{"compound": "TlAgSe₂", "space_group": "I-42d", "method": "DFT (PBEsol)", "ΔHf [eV/atom]": -0.15}
{"compound": "TiCaO₃", "space_group": "Cmcm", "method": "SevenNet-l3i5 (machine-learned potential)", "volume per atom [Å^3/atom]": 11.5, "experiment": "TiCaO3 (Pnma): volume = 11.18 Å³/atom (diffraction)"}
{"compound": "HfVSSe₃", "space_group": "P3m1", "system": "opposite spins on successive (10-10) layers", "method": "PBE+D3(BJ)", "total magnetic moment per atom [μB/atom]": 0.00}
{"compound": "MoO₃", "system": "isolated sheet, biaxial in-plane strain ε = +1.5%", "method": "DFT (PBE)", "direction-averaged hole mass mh (harmonic mean) [mₑ]": 1.292, "energy relative to the unstrained structure [meV per atom]": 2.663, "mean in-plane 2D stress (positive = tensile) [N/m]": 1.797}
{"compound": "NiMnInAl", "space_group": "P4/mmm", "system": "(001) plane strained biaxially by +3%", "method": "DFT (PBE)", "volume per atom [Å^3/atom]": 15.0}
{"compound": "YSc₅N₆", "space_group": "P2/m", "method": "optB88-vdW", "remark": "doubtful: it includes the strain energy of another functional's geometry", "ΔHf [eV/atom]": -2.20}
{"compound": "Ni₇Co₂Fe₃", "space_group": "Pmmm", "method": "rSCAN", "average DOS within approximately ±0.4 eV of the Fermi level [states/eV per atom]": 0.540, "spin polarization near EF [%]": -48.08, "max. atomic spin moment ms [μ_B]": 3.099}
{"compound": "PbCdSSe", "space_group": "P63mc", "system": "-2.25% uniaxial strain along [0001]", "method": "PET-OMat-S (machine-learned potential)", "volume per atom [Å^3/atom]": 29.5}